Calculated properties

formula & space group & case & theory & remark & result & observed \\
\hline
TiSnSe4 & P2_1/m & - & r²SCAN+rVV10 & doubtful: the average over energy may be far from the value at the Fermi level itself, and can even change the other way & electronic DOS in a window of about ±0.4 eV centered on the Fermi energy 0.188 states/eV per atom & - \\
MgZr & R-3m & (11-20) surface, film 9.1 angstroms in thickness & DFT-LDA & - & calculated energy gap 0.00 eV & - \\
Si4Ge3Sn & P3m1 & - & GGA-PBEsol & - & length of lattice vector a 3.985 Å; lattice parameter c 13.15 Å & - \\
Sn2GeSe6 & P-31m & neutral Sn-on-Se antisite, 27-atom cell, from the pure elements & PET-MAD-S 1.6+D3(BJ) (machine-learned potential) & - & defect formation enthalpy ΔH_f 0.71 eV & - \\
B2AsSb & P3m1 & (11-20) surface, film 7.1 angstroms in thickness & GGA-PBEsol & doubtful: it includes the strain energy of another functional's geometry & surface energy σ 1.11 J/m2 & - \\
Fe4Ni & I4/m & (110) surface, film 4.5 angstroms in thickness & GGA-PBE & - & surface energy σ 2.62 J/m2 & - \\
Mo2SSe3 & P2_1/m & atomically thin sheet, number of layers: 1 & PBE+D3(BJ) & - & average electron effective mass 0.63 mₑ & - \\
Ni2AuSn & Fm-3m & - & GGA-PBEsol & - & length of lattice vector a 6.109 Å & - \\
Nb3V & Pmma & - & r²SCAN & - & electronic DOS in a window of about ±0.2 eV centered on the Fermi energy 1.349 states/eV per atom & - \\
W6C5 & C2/m & (110) surface, film 4.4 angstroms in thickness & GGA-PBEsol & - & mean NN distance 2.016 Å; slab thickness between the outermost nuclei 3.136 Å; minimum atomic pair distance r_min 1.969 Å & - \\
B6P & R-3m & (0001) surface, film 7.9 angstroms in thickness & GGA-PBE & - & VBM depth below vacuum 5.52 eV & - \\
PbZrS2F2 & - & neutral Zr-on-Pb antisite defect (Zr_Pb) in a sheet, 24-atom cell, chemical potentials of the pure elements & GGA-PBE & doubtful: it includes the strain energy of another functional's geometry & defect formation enthalpy ΔH_f -0.64 eV & - \\
Hf2CSi & Imm2 & (100) surface, film 7.7 angstroms in thickness & r²SCAN & - & electronic DOS in a window of about ±0.2 eV centered on the Fermi energy 0.698 states/eV per atom & - \\
wurtzite-derived Zn3MoN4 & - & - & GLLB-SC & - & hole effective mass (harmonic mean over directions) 1.460 mₑ & - \\
monoclinic GaTe & C2/m & sheet, 1 layer & HSE06@PBE & doubtful: the k-mesh, or the interpolation on it, may be too coarse & electron affinity (EA) 3.46 eV & - \\
LiInS2 & R3m & (11-20) surface, film 5.6 angstroms in thickness & HSE06@PBE & - & VBM depth below vacuum 6.58 eV & - \\
InAl5N6 & P3m1 & Ge substitutional on Al (Ge_Al) (site 1 of 5), 1 of 20 replaced & GGA-PBE & - & calculated maximum bandgap in the neighbourhood of the Fermi energy 1.267 eV; calculated energy of the lowest unoccupied state relative to the highest occupied state 0.000 eV & - \\
InP & - & (110)-cut slab, ~8 Å thick, outermost P replaced by Sb & PBE0@PBE & - & electron affinity (EA) 3.17 eV & - \\
Zr2CN & R-3m & Cl substitutional on N (Cl_N), 1 of 7 replaced & GGA-PBEsol & - & length of lattice vector a 3.295 Å; lattice parameter c 16.17 Å; average distance from the impurity site to the 6 nearest atoms 2.516 Å; ΔV_atom/V_atom 3.167 % & - \\
Mg2CdZn3O6 & Cm & neutral O-site vacancy (V_O) (site 6 of 6), 24-atom cell, chemical potentials of the pure elements & GGA-PBE & - & defect formation enthalpy ΔH_f 4.31 eV & - \\
TiInO3 & R3c & - & GGA-PBE & - & formation energy from the elements -2.13 eV per atom & - \\
Hf2Au & I4/mmm & (001) surface, film 17.3 angstroms in thickness & r²SCAN & - & electronic DOS in a window of about ±0.2 eV centered on the Fermi energy 1.006 states/eV per atom & - \\
HfCoNiSi2 & C2/m & (010) surface, film 3.7 angstroms in thickness & GGA-PBEsol & - & workfunction 4.64 eV & - \\
NaCl-type LiBr & - & - & GGA-PBE & - & Poisson's ratio (Voigt–Reuss–Hill average) 0.247; longitudinal wave speed c_L in a polycrystal 3.728 km s⁻¹; S-wave velocity of the polycrystalline material 2.161 km s⁻¹; Debye temperature Θ_D from the average sound velocity 259.1 K & Poisson's ratio 0.256 (298 K, isotropic value quoted from compiled elastic data), longitudinal speed of sound 3.613 km/s (rock salt, 300 K, Hill average of single-crystal elastic constants, ultrasonic pulse), transverse speed of sound 2.059 km/s (rock salt, 300 K, Hill average of single-crystal elastic constants, ultrasonic pulse), Debye temperature 340 K (from measurements near half the Debye temperature) \\